First-principles data

| Compound | Symmetry | Case | measured | Theory | Remark | Result |
|---|---|---|---|---|---|---|
| AlPtY | Pnma | - | - | r²SCAN | - | enthalpy of formation -1.24 eV atom⁻¹ |
| In$_3$Yb | Pm-3m | - | - | PBEsol with the coupling to phonons | - | electronic specific heat coefficient γ 4.91 mJ/(mol K²) |
| KCsO | C2/m | - | - | r²SCAN | - | mean in-plane m$_e$* (r²SCAN) 0.42 m_0 |
| W$_4$CaNa$_3$O$_7$N$_5$ | P1 | - | - | r²SCAN | - | total (electronic + ionic) dielectric constant 50.7 |
| CaAg$_2$GeS$_4$ | I222 | - | - | HSE06 | - | computed E$_g$ 1.24 eV |
| Mg$_2$SrAs$_2$ | P-3m1 | - | - | r²SCAN | - | maximum eigenvalue of the hole effective-mass tensor 0.69 m_0; separation ΔE between the top valence band and the next lower band at the hole band edge 0.00 eV; smallest vertical gap to the next band up among states near the conduction band edge 1.34 eV; minimum splitting between the top two valence bands near the VBM 0.00 eV; absolute CBM offset between spin channels 0.00 eV; absolute VBM offset between spin channels 0.00 eV |
| GePS | C2 | - | - | r2SCAN+rVV10 | - | maximum eigenvalue of the hole effective-mass tensor 3.90 m_0; separation ΔE between the top valence band and the next lower band at the hole band edge 0.74 eV; smallest vertical gap to the next band up among states near the conduction band edge 0.58 eV; minimum splitting between the top two valence bands near the VBM 0.26 eV; average in-plane hole effective mass 1.59 m_0 |
| CuScSnS3 | Cmc21 | - | - | r²SCAN | without LO-TO splitting | highest-frequency Γ mode without LO–TO splitting 328 cm-1 |
| β-InTlS$_2$ | - | - | - | r2SCAN+rVV10 | - | magnetic moment 0.00 μB/atom |
| KSCN | Ima2 | - | KSCN (Pbcm): volume 20.93 Å³/atom (diffraction) | r²SCAN | - | V/N 21.9 Å³/atom |
| PbTiO3 | Cmcm | - | - | HSE06 | - | computed E$_g$ 4.37 eV |
| GaIn$_2$Cu$_3$ | P6/mmm | - | - | PBEsol | - | V/N 17.1 Å³/atom |
| Nb$_2$Ba$_4$O$_9$ | P6$_3$/m | - | - | r2SCAN+rVV10 | - | V/N 17.5 Å³/atom |
| InSn5Ta2S4 | P-6m2 | - | - | r2SCAN+rVV10 | - | energy width ΔE of the transparent range above the lowest plasmon resonance 0.00 eV; hyperbolic window width ΔE 0.46 eV; C*$_{ab}$ 6; CIELAB L* 86; a* (redness/greenness) 1; colour coordinate b* 6 |
| CuYTe$_2$ | P3m1 | temperature: 600, bands: hse06, doping: 20 | - | Boltzmann transport at a constant relaxation time (r2SCAN's bands fitted to HSE06's, with spin-orbit coupling) | - | S (n-type, 10²⁰ cm⁻³, 600 K, constant τ) -286 μV/K; n-type conductivity mass at 600 K and a doping level of 10²⁰ cm⁻³ 0.58 m_0; N$_v$*K* for electrons (n = 10²⁰ cm⁻³, T = 600 K) 7.0; n-type PF_max (600 K, τ = 10 fs) 65.4 μW/(cm K²); maximum n-type power factor along the best axis at 600 K (τ = 10 fs) 97.6 μW/(cm K²); n-type power factor anisotropy at 600 K (best-axis peak over worst-axis value at the same doping) 34.7 |
| CdGeSiO5 | C2/c | - | - | a calculation of effective masses (r2SCAN on HSE06's structure, without spin-orbit coupling) | - | m$_h$* along the lightest direction 2.18 m_0; maximum eigenvalue of the hole effective-mass tensor 28.57 m_0; separation ΔE between the top valence band and the next lower band at the hole band edge 0.31 eV; smallest vertical gap to the next band up among states near the conduction band edge 3.02 eV; minimum splitting between the top two valence bands near the VBM 0.05 eV |
| ZnMgNa$_2$P$_2$ | Ibam | - | - | r2SCAN+rVV10 with independent particles and r2SCAN+rVV10's gap, where absorption reaches 1 per μm | by direct transitions alone, 0.20 eV above the indirect gap | absorption onset (α = 1 μm⁻¹) 2.05 eV |
| ZnBe2I4Br2 | Ibam | - | - | G0W0 with spin-orbit coupling | - | computed E$_g$ 5.42 eV |
| Sr$_4$SiAs$_4$ | I-42m | start: r²SCAN | - | derived from G0W0@r2SCAN | - | distance of the one-shot GW band gap from 1.7 eV 0.02 eV |
| alpha-HfNI | - | - | - | DD-r2SCANH with spin-orbit coupling | - | computed E$_g$ 3.02 eV |
| ThNI | P4/nmm | - | - | r2SCAN+D4 | - | computed smallest direct bandgap minus fundamental bandgap of an isolated layer 0.08 eV; monolayer ionization potential 6.19 eV; work function difference ΔΦ between the two faces of a free-standing layer 0.00 eV; computed band gap increase from bulk to freestanding monolayer 0.05 eV; isolated-layer net areal moment density m/A 0 μB per nm² |
| RhLi$_4$Ge | Immm | - | - | r²SCAN | - | magnetic moment 0.00 μB/atom |
| InCuGe$_2$P$_4$ | I-4 | - | - | a calculation of effective masses (r2SCAN on HSE06's structure, without spin-orbit coupling) | - | m$_h$* along the lightest direction 0.29 m_0; maximum eigenvalue of the hole effective-mass tensor 0.44 m_0; separation ΔE between the top valence band and the next lower band at the hole band edge 0.14 eV; smallest vertical gap to the next band up among states near the conduction band edge 0.13 eV; minimum splitting between the top two valence bands near the VBM 0.06 eV; absolute CBM offset between spin channels 0.00 eV |
| NbPdZn2 | Fm-3m | wavelength: 633, thickness: 10 | - | r²SCAN | - | spectrally averaged (700–1350 nm) volume-normalised absorption of a small nanosphere in water 4.7 μm² per μm³; mean imaginary relative permittivity ε″ due to interband transitions in the 800–2500 nm range 17.1 |